Computed values

## BiInAsSb (#160), in the BiAlAsSb lattice
r2SCAN+SOC results
remark: doubtful
mean Fermi velocity: 10.17 10⁵ m/s

## NbTa2 (#164), in the NbW2 lattice
revPBE results
remark: doubtful
mean Fermi velocity: 4.088 10⁵ m/s

## InGaNSb (#25)
DFT-PBE results
mean Fermi velocity: 7.209 10⁵ m/s

## WC-type VN (P-6m2)
revPBE results
mean Fermi velocity: 2.385 10⁵ m/s

## NbN (#194), in the HfN lattice
SCAN results
remark: doubtful
mean Fermi velocity: 5.004 10⁵ m/s

## AuIn (#123)
DFT (r2SCAN) results
remark: doubtful
mean Fermi velocity: 10.09 10⁵ m/s

## AgGaOS (#156), pressure: 5 GPa
DFT-PBE results
remark: doubtful
mean Fermi velocity: 2.905 10⁵ m/s

## Fe3Co (Cmmm), +1.5% uniaxial strain along [001]
DFT (LDA) results
mean Fermi velocity: 2.765 10⁵ m/s
spin polarisation near the Fermi level: -6.37 %
largest spin moment on one atom: 2.150 μB
energy relative to the unstrained cell: 1.687 meV/atom
uniaxial stress, positive in tension: 3.972 GPa

## InBi (P4/nmm), -1.2% uniaxial strain along [001]
r2SCAN+D3(BJ) results
mean Fermi velocity: 6.935 10⁵ m/s

## MoSiC2 (P3m1)
r2SCAN+SOC results
mean Fermi velocity: 3.648 10⁵ m/s

## δ-WN (#187), (0001) plane strained biaxially by +3%, remaining dimensions unchanged
DFT (LDA) results
mean Fermi velocity: 6.808 10⁵ m/s
energy relative to the unstrained cell: 47.84 meV/atom
mean in-plane stress, positive in tension: 23.68 GPa

## L12 FeNi3 (#221), +0.5% strain applied along the [001] axis
DFT-PBEsol results
remark: doubtful
mean Fermi velocity: 3.276 10⁵ m/s

## WNb2 (#164), (0001) in-plane biaxial strain of +1%
DFT (LDA) results
remark: doubtful
mean Fermi velocity: 4.832 10⁵ m/s

## Sb (#194)
DFT-PBE results
mean Fermi velocity: 10.26 10⁵ m/s

## CdSe (Fm-3m)
DFT-PBE results
mean Fermi velocity: 4.086 10⁵ m/s
shear modulus (Hill average): 27.45 GPa
Young's modulus (Hill average): 71.61 GPa
elastic constant C11: 104.0 GPa
elastic constant C12: 39.52 GPa
elastic constant C44: 24.64 GPa
experiment: CdSe (P63mc): shear modulus 15.29 GPa (polycrystal, 295 K, from pulse-echo speeds of sound), Young's modulus 50 GPa

## CoFe (#11)
DFT-PBEsol results
remark: doubtful
mean Fermi velocity: 3.126 10⁵ m/s

## L12 TiPd3 (Pm-3m)
DFT (r2SCAN) results
mean Fermi velocity: 2.738 10⁵ m/s

## TaNbAsP (#44)
DFT (LDA) results
remark: doubtful
mean Fermi velocity: 3.306 10⁵ m/s

## AuCu3-type ScGa3
DFT-PBEsol results
remark: doubtful
mean Fermi velocity: 6.177 10⁵ m/s

## TaVN2 (P4/mmm)
DFT (LDA) results
remark: doubtful
mean Fermi velocity: 4.486 10⁵ m/s

## Heusler MnCo2Sb
DFT-PBE results
mean Fermi velocity: 5.184 10⁵ m/s
largest spin moment on one atom: 3.476 μB
Drude plasma energy (mean over directions): 4.893 eV
resistivity times mean free path, ρλ (mean over directions): 15.48 10⁻¹⁶ Ω m²

## L12 Ni3Mn (Pm-3m)
DFT (r2SCAN) results
remark: doubtful
mean Fermi velocity: 4.628 10⁵ m/s

## ZrMoN2 (#164)
r2SCAN+rVV10 results
remark: doubtful
mean Fermi velocity: 3.326 10⁵ m/s

## delafossite PdCoO2 (R-3m)
DFT-PBE results
mean Fermi velocity: 4.515 10⁵ m/s